At the AM05 level, orthorhombic SbO$_{2}$ in Pna2$_{1}$, orthorhombic shows a volume of 13.2 Å³ per atom. Measurements on SbO2 (Pna21) find a volume of 12.90 Å³/atom (diffraction).

At the r2SCAN+D4 level, hexagonal perovskite Ba$_{5}$Nb$_{4}$O$_{15}$ shows a volume of 14.3 Å³ per atom. When it is measured, the volume is 14.28 Å³/atom (298 K, diffraction).

At the LDA level, beta-K$_{3}$AlF$_{6}$ shows a volume of 14.0 Å³ per atom.

At the optB88-vdW level, MgCr2O4 in Fd-3m shows a volume of 10.4 Å³ per atom. Experimentally, it has a volume of 10.33 Å³/atom (diffraction).